Task: estimate the MACE-MPA-0 (machine-learned potential) result for CoAl5 (R-3c).
Answer: compression modulus 106 GPa

Q: What does DFT-PBE give for hexagonal HfZr (P-6m2)?
A: The compression modulus is 101 GPa.

Q: What does PET-OMAD-S (machine-learned potential) give for trigonal ZrGeCSi (P3m1)?
A: The compression modulus is 98 GPa.

Q: What does EAM (force field) give for dhcp Al?
A: The compression modulus is 72 GPa.
In experiments on Al (Fm-3m), the bulk modulus is 75 GPa (293 K).

Q: What does PET-OMat-S (machine-learned potential) give for FeTaO2Se2 (P2/m)?
A: The compression modulus is 102 GPa.

Q: What does DFT (LDA) give for L12 LaSn3 (Pm-3m)?
A: The compression modulus is 69 GPa.
Experiment gives it a bulk modulus of 51.5 GPa (295 K, from elastic constants of the neutron phonon dispersion).

Q: What does GFN1-xTB (tight binding) give for hexagonal SiSn (P6<sub>3</sub>mc)?
A: The compression modulus is 64 GPa.

Task: estimate the DFT-PBEsol result for tetragonal RuNiAl<sub>2</sub> (P4/mmm).
Answer: compression modulus 192 GPa

Task: estimate the DFT-PBEsol result for monoclinic Pb<sub>3</sub>ZrTi<sub>2</sub>O<sub>9</sub> (Pm).
Answer: compression modulus 92 GPa

Q: What does DFT-r2SCAN give for bcc Fe (Im-3m) (initial structure: BCC)?
A: The compression modulus is 178 GPa.
When it is measured, the bulk modulus is 165 GPa.

Task: estimate the PET-OMAD-S (machine-learned potential) result for monoclinic In<sub>5</sub>AlN<sub>4</sub>As<sub>2</sub> (Cm).
Answer: compression modulus 94 GPa

Task: estimate the non-SCC DFTB (tight binding) result for alpha-quartz SiO2 (P3121).
Answer: compression modulus 25 GPa
When SiO2 (P3121) is measured, the bulk modulus is 38 GPa (quartz, 300 K).

Q: What does MACE-MPA-0 (machine-learned potential) give for Sb4Si3O12 (I-43d)?
A: The compression modulus is 33 GPa.

Q: What does SevenNet-l3i5 (machine-learned potential) give for trigonal PbSi<sub>7</sub>C<sub>8</sub> (P3m1)?
A: The compression modulus is 198 GPa.

Q: What does MACE-MPA-0 (machine-learned potential) give for trigonal MnFe<sub>2</sub> (P-3m1)?
A: The compression modulus is 114 GPa.

Q: What does DFT (LDA) give for hexagonal GaAs (P6<sub>3</sub>/mmc)?
A: The compression modulus is 84 GPa.
In experiments on GaAs (zincblende, F-43m), the bulk modulus is 74.8 GPa.

Task: estimate the MACE-MPA-0 (machine-learned potential) result for cubic perovskite KBiO<sub>3</sub>.
Answer: compression modulus 77 GPa

Q: What does DFT-PBE give for beta-SiC?
A: The compression modulus is 213 GPa.
Measurements on it find a bulk modulus of 224 GPa (β (cubic)).

Task: estimate the PBE+D3 result for hexagonal SnSiC<sub>2</sub> (P6<sub>3</sub>mc).
Answer: compression modulus 158 GPa

Q: What does DFT (LDA) give for B2 CoAl?
A: The compression modulus is 208 GPa.
In experiments on it, the bulk modulus is 162 GPa (CsCl type).

Q: What does MACE-MPA-0 (machine-learned potential) give for orthorhombic PbGe<sub>2</sub>WO<sub>8</sub> (Cmm2)?
A: The compression modulus is 145 GPa.

Q: What does PET-OMat-S (machine-learned potential) give for monoclinic NiAuSn<sub>6</sub>Bi<sub>2</sub> (P2)?
A: The compression modulus is 48 GPa.

Q: What does PET-OMat-S (machine-learned potential) give for tetragonal CoPd<sub>2</sub>Si<sub>6</sub> (I4/mmm)?
A: The compression modulus is 129 GPa.

Q: What does Stillinger-Weber (force field) give for CdHg5S3Te3 (P3m1)?
A: The compression modulus is 51 GPa.

Task: estimate the DFT (LDA) result for 2H-SiGe.
Answer: compression modulus 85 GPa

Task: estimate the r²SCAN+rVV10 result for γ-GeTe (Pnma).
Answer: compression modulus 25 GPa
Measurements on GeTe (R3m) find a bulk modulus of 36.7 GPa (resonant ultrasound spectroscopy at room temperature).

Task: estimate the DFT-r2SCAN result for LaSc2S4Cl (P4/mmm).
Answer: compression modulus 59 GPa

Q: What does PBE+D3(BJ)-ATM give for tetragonal Ba<sub>2</sub>SnZrO<sub>6</sub> (P4/mmm)?
A: The compression modulus is 149 GPa.

Q: What does r²SCAN+rVV10 give for rhombohedral ReSSe (R3m)?
A: The compression modulus is 32 GPa.

Task: estimate the DFT-PBE result for Cr (Im-3m).
Answer: compression modulus 264 GPa
In the lab, it shows a bulk modulus of 160 GPa (298 K).

Task: estimate the PET-OMat-S (machine-learned potential) result for monoclinic Pb<sub>3</sub>Si<sub>5</sub>C<sub>4</sub>Ge<sub>4</sub> (Pm).
Answer: compression modulus 68 GPa

Task: estimate the vdW-DF result for cubic K<sub>2</sub>PtH<sub>6</sub> (Fm-3m).
Answer: compression modulus 17 GPa